We ran WC on the (10-10) surface of 1T-NiTe2 [P-3m1] (16.6 Å film) and found that its E_vac − EF is 4.7 eV. Experiment gives NiTe2 (P-3m1) a work function of 4.5 eV (single crystal, (0001) face, 300 K, low-energy cutoff in two-photon photoemission).

We ran PBE+D3 on a (0001) film of Ge3N4 (about 8 Å thick, with Sb for the outermost N) and found that its EA is 4.2 eV.

We ran PBE on Ni2GeSi [P21/m] and found that its cell parameter a is 5.293 angstrom, its unit-cell parameter b is 3.402 angstrom, its c lattice constant is 5.763 angstrom, its crystallographic density Dx is 6.979 g/cm^3, its mean nearest-neighbor separation is 2.316 angstrom and its angle β between the conventional lattice vectors a and c is 90.06 °.

When C substituting for B (site 3 of 3) in hP12-WB2 [P63/mmc] (1 in 32) is calculated with r²SCAN, the ΔE_sub is 3.1 eV.